Formula, Symmetry, System, Theory, Remark, Theoretical band gap [eV], expt.
beta-HgS, -, "under uniaxial strain of -3.6% in the [111] direction, other dimensions fixed", sX-LDA, -, 0.22, "HgS (F-43m): optical gap 0.54 eV (film, absorption edge from transmission and reflection)"
K2TaCl6, Fm-3m, +0.5% biaxial strain in the (110) plane, DFT-r2SCAN, -, 0.00, -
Sn2Co4CuMn, "P4/mmm, no. 123", "(001) biaxial strain, ε = +1.5%", WC, -, 0.00, -
K2Ge2Se5, P21/c, -, DFT-HSE06, -, 2.94, -
SbSe2, "P-3m1, no. 164", -, HSE06+D3(BJ), -, 0.00, -
Al2ZnB6, "P6/mmm, no. 191", "P6/mmm configuration, 42% heteroatomic pairs", DFT-HSE06, -, 0.00, -
C14H4S12, "P21, no. 4", -, r2SCAN+D4, -, 1.39, -
Al2Co8MoTa, "P3m1, no. 156", -, DFT-PBEsol, -, 0.00, -
CaBAsO5, "P3121, no. 152", -, LAK, -, 4.07, -
Ir2Pd3RuSi3, "Ima2, no. 46", -, DFT-r2SCAN, -, 0.00, -
CrW3O12, "Cm, no. 8", -, DFT-HSE06, "doubtful: the cells may differ in a second way, such as a distortion that only some of them made, so their differences needn't come from the stated change", 2.29, -
Mg2Al2O5, P63/mmc, -, SCAN, -, 4.39, -
PtNi7, P-6m2, -, PBEsol+DMFT, -, 0.00, -
InAl4PSb4, I-4, at 1 GPa, M05, -, 2.51, -
TlAuI4, "C2/m, no. 12", -, DFT-HSE06, -, 0.92, -
CdMgGe, "F-43m, no. 216", "under uniaxial strain of +2.25% in the [111] direction, other dimensions fixed", MS0, -, 0.00, -
TiPb2O3F2, "P4/nmm, no. 129", -, DFT-HSE06, -, 3.87, -
FeCrSr4O6, "C2/m, no. 12", -0.8% [001] uniaxial strain, vdW-DF2, -, 0.00, -
TaNbVWTe8, Cm, +1.5% biaxial strain in the (100) plane, PBEsol+DMFT, -, 0.00, -
GaZnScO4, "R3m, no. 160", -, DFT-PBEsol, -, 2.35, -
Au2AsBi, I-42d, on the lattice of Tl2AsBi, BEEF-vdW, -, 0.00, -
Cu5Ni, "Cmmm, no. 65", external pressure of 10 GPa, DFT-HSE06, -, 0.00, -
Mg2Hg4SSe5, P3m1, "-3% biaxial strain in the (0001) plane, other dimensions held", PBEsol+D3(BJ), -, 0.00, -
IrHfSr2O6, "C2/m, no. 12", -, AM05, -, 0.00, -
Ni2BrCl3, P1, P1 order with 50% unlike pairs, B3LYP, -, 2.52, -
IrSi4O10, P4/ncc, on the lattice of CoSi4O10, DD-r2SCANH, -, 4.60, -
PdNiSr2S4, "C2/m, no. 12", at the lattice parameters of Sr2NiPdSe4, evGW@r2SCAN, -, 1.35, -
VCrFe4Pt18, I4/mmm, -1.6% biaxial strain in the (001) plane, DFT-r2SCAN, not the ground state, 0.00, -
Zn3Mg3S2Se4, "P3m1, no. 156", external pressure of 4 GPa, PBEsol+D3(BJ), -, 1.87, -
Zn3Cd3SSe5, "Cm, no. 8", -, GW (G₀W₀@r2SCAN), -, 2.05, -
ZnCu2MgO4, "Pmm2, no. 25", "Pmm2 configuration, 100% heteroatomic pairs", DFT (LDA), -, 0.00, -
In4Pt, "Im-3m, no. 229", -, HSEsol, -, 0.00, -